Simulation summary

compound	space group	case	experiment	method	result
triclinic F4MnO2V	P1, #1	-	-	r²SCAN+U	density 3.65 g/cm³
RbCuCrF6	C2	-	-	r²SCAN	density 3.89 g/cm³; energy above competing phases 15 meV/atom; cohesive energy 4.20 eV/atom
rhombohedral C4InV5	R-3m, #166	-	-	r²SCAN	density 6.51 g/cm³; energy above competing phases 81 meV/atom; cohesive energy 6.13 eV/atom; states at Fermi level 0.57 per eV per atom
hexagonal AsNb2	P6_3/mmc, #194	-	-	GGA-PBE	calculated band gap 0.00 eV
monoclinic Mg3O4Ti	P2/c, #13	-	-	r²SCAN	largest atomic moment 1.20 μB; magnetisation 0.00 T; lead of parallel spins over the best other order -13 meV per magnetic atom
T′-phase CuLa2O4	-	-	-	GGA-PBE	formation energy -2.61 eV/atom
orthorhombic CsF5NiPd	Imma, #74	-	-	r²SCAN+U	density 5.07 g/cm³; energy above competing phases -13 meV/atom
HfGeO4	I41/a	-	volume 10.34 Å³/atom (diffraction)	r²SCANh	volume 10.2 Å³/atom
tetragonal CuF3Tl	P4/mmm, #123	-	-	r²SCAN	net magnetic moment 0.20 μB/atom
tetragonal HNi3Si	P4/mbm, #127	-	-	r²SCAN	net magnetic moment 0.00 μB/atom
monoclinic CK2N2	C2/m, #12	-	-	HSE	calculated band gap 4.74 eV
TaBeB	P63/mmc	-	-	GGA-PBE	bulk modulus 244 GPa
orthorhombic EuKNb2O6	Imm2, #44	-	-	r²SCAN	density 6.09 g/cm³; energy above competing phases -30 meV/atom; cohesive energy 6.25 eV/atom; states at Fermi level 0.23 per eV per atom
elpasolite AlH6K2Na	-	-	-	GGA-PBE	volume 13.4 Å³/atom
UFeSi2	P21/m	pH: 7	-	a Pourbaix diagram (r²SCAN, with tabulated energies of ions and oxides)	driving force to decompose in water at pH 7 and 0 V 3.15 eV per atom; share of its atoms other than O and H that dissolve or leave as gas at pH 7 and 0 V 75 %; volume of the solids with oxygen that it turns into at pH 7 and 0 V, over its own 0.6
tetragonal CaMoO6Te	P-42_1m, #113	-	-	r²SCAN+U	volume 14.4 Å³/atom
GeMgO3 ilmenite	-	-	-	GGA-PBE	net magnetic moment 0.00 μB/atom
RbInMo2O8	P-3m1	-	-	HSE	calculated least direct gap 5.85 eV; density 3.72 g/cm³; energy above competing phases -52 meV/atom
monoclinic Au3SiY2	Cm, #8	-	-	r²SCAN	density 10.71 g/cm³; energy above competing phases 21 meV/atom; cohesive energy 4.76 eV/atom; states at Fermi level 0.34 per eV per atom
Cs2FeCrS4	Imm2	-	-	r²SCAN	density 3.29 g/cm³; cohesive energy 3.67 eV/atom
monoclinic Ba2BiO6Ta	-	-	-	HSE	volume 15.7 Å³/atom
trigonal AgO3Sb	P-31c, #163	-	AgO3Sb (phase not stated): band gap 2.58 eV	HSE	calculated band gap 1.75 eV
tetragonal CuKS	P4/nmm, #129	-	-	HSE	calculated least direct gap 1.71 eV
hexagonal LaSe2Tl	P6_3/mmc, #194	-	-	r²SCAN+rVV10	net magnetic moment 0.00 μB/atom